Calculated properties

Hf8C4N3 (space group C2/m)
functional: DFT (r2SCAN)
remark: 100% if the elements aren't told apart
fractional area of the dominant set of symmetry-equivalent faces on the Wulff polyhedron: 33 %

Ba3Nb2O8 (barium niobium oxide) (space group C2/c, no. 15), no spin
functional: DFT (r2SCAN)
ρ_calc: 5.31 g/cc
cohesive energy of the solid: 6.37 eV atom⁻¹

CdAsP (space group P43212)
functional: DFT (r2SCAN)
shear modulus μ: 26 GPa
elastic modulus: 67 GPa

Ca3AsP (space group P2_1/c, no. 14)
functional: hybrid DFT (HSE06)
calculated electronic band gap: 1.47 eV

Al8As7N (space group F-43m)
functional: DFT (r2SCAN)
magnetic moment per atom: 0.00 μB/atom

HfTaC2 (hafnium tantalum carbide) (space group R-3m, no. 166)
functional: r2SCAN, Reuss's bound at 300 K
r2SCAN Reuss-averaged bulk modulus at 300 K: 284.2 GPa

LaMg5Zn2 intermetallic (space group Immm, no. 71), (100) surface plane
functional: DFT (r2SCAN)
E_surf: 0.91 J/m2

Sr2FeTaO6 (strontium iron tantalum oxide) (space group P2_1/c, no. 14), (111) surface plane
functional: r2SCAN+U
E_surf: 1.32 J/m2

Ta2OsB2 (tantalum osmium boride) (space group P4/mnc, no. 128)
functional: DFT (r2SCAN)
bulk modulus B: 322 GPa

SrPdTl2 intermetallic (space group Cmcm, no. 63), (010) surface plane
functional: DFT (r2SCAN)
WF: 2.78 eV

GaSiS (space group R-3m, no. 166)
functional: hybrid DFT (HSE06)
volume per atom: 23.1 A^3/atom

T2-MgAl2C2 (space group P-3m1)
functional: r2SCANh
magnetic moment per atom: 0.00 μB/atom

Mg2Ni4C (magnesium nickel carbide) (space group I4_1/amd, no. 141), (001) surface plane, no spin
functional: DFT (r2SCAN)
E_surf: 1.48 J/m2

Ta2Ge (space group I4/mcm)
functional: DFT (r2SCAN)
calculated electronic band gap: 0.00 eV
measured: Ta2Ge (phase not stated): band gap 0 eV (a metal, no gap)

Zr3TaFe8 intermetallic (space group P3m1, no. 156)
functional: DFT (r2SCAN)
shear modulus μ: 88 GPa
elastic modulus: 219 GPa

Gd3Ga2 (space group P4/mbm)
functional: DFT (r2SCAN)
volume per atom: 26.0 A^3/atom
measured: Gd3Ga2 (I4/mcm): volume 25.62 Å³/atom (diffraction)

Dy3Sc2Se7 (dysprosium scandium selenide) (space group C2/m, no. 12)
functional: DFT (r2SCAN)
remark: 4f levels left out
calculated electronic band gap: 0.00 eV

PaScTc2 (space group Fm-3m)
functional: DFT (r2SCAN)
volume per atom: 18.4 A^3/atom

Na5Ru19P12 (sodium ruthenium phosphide) (space group P-62m, no. 189)
functional: DFT (r2SCAN)
remark: the magnetic order is undecided
magnetic moment per atom: 0.05 μB/atom

Ta3Ga2 intermetallic (space group P4/mbm, no. 127)
functional: DFT (r2SCAN)
elongation of the Wulff polyhedron: 1
flatness of the equilibrium crystal shape: 1.01
fractional area of the dominant set of symmetry-equivalent faces on the Wulff polyhedron: 58.7 %
average surface energy of the equilibrium crystal shape: 2.50 J/m2
5 nm particle formation energy: -0.044 eV atom⁻¹
particle sphericity from the Wulff construction: 0.96

barium cobalt orthosilicate (space group P6_3, no. 173)
functional: DFT (r2SCAN)
ΔHf: -2.62 eV atom⁻¹

ZnIn2GeN4 (space group I-42m, no. 121)
functional: hybrid DFT (HSE06)
calculated direct gap Eg^dir: 1.58 eV
calculated band gap with SOC: 1.57 eV
ρ_calc: 6.59 g/cc
energy relative to competing phases: 84 meV atom⁻¹

diindium pentatelluride (space group Cmcm, no. 63), no spin
functional: r2SCAN+rVV10
ρ_calc: 6.40 g/cc
cohesive energy of the solid: 2.69 eV atom⁻¹
density of states at the Fermi level: 0.412 per eV per atom

AgMg2InS4 (space group Cmmm)
functional: hybrid DFT (HSE06)
calculated direct gap Eg^dir: 0.73 eV
calculated band gap with SOC: 0.73 eV

Rb16K7InRh8Cl48 (space group P-3m1, no. 164)
functional: DFT (r2SCAN)
magnetic moment per atom: 0.00 μB/atom

alpha-manganese monoarsenide (space group P6_3/mmc, no. 194)
functional: DFT (r2SCAN)
shear modulus μ: 45 GPa
elastic modulus: 110 GPa

FeSnF6 (iron tin fluoride) (space group P-1, no. 2)
functional: r2SCAN+U
maximum magnetic moment on an individual atom: 3.49 μB
magnetization: 0.00 T
energy of the lowest non-ferromagnetic order relative to the ferromagnetic state: -2 meV per magnetic atom

PrMgGe (praseodymium magnesium germanide) (space group I4/mmm, no. 139)
functional: DFT (r2SCAN)
bulk modulus B: 64 GPa

SnSb2Te3 (space group P3m1, no. 156)
functional: r2SCAN+rVV10
volume per atom: 32.1 A^3/atom

FePd6Au intermetallic (space group P4/mmm, no. 123), (112) surface plane
functional: DFT (r2SCAN)
E_surf: 1.48 J/m2

Na3Sr2SbO6(131) surface (space group C2/m, no. 12)
functional: DFT (r2SCAN)
E_surf: 0.63 J/m2

ScMoO4 (scandium molybdenum oxide) (space group P-1, no. 2)
functional: r2SCANh
ΔHf: -2.80 eV atom⁻¹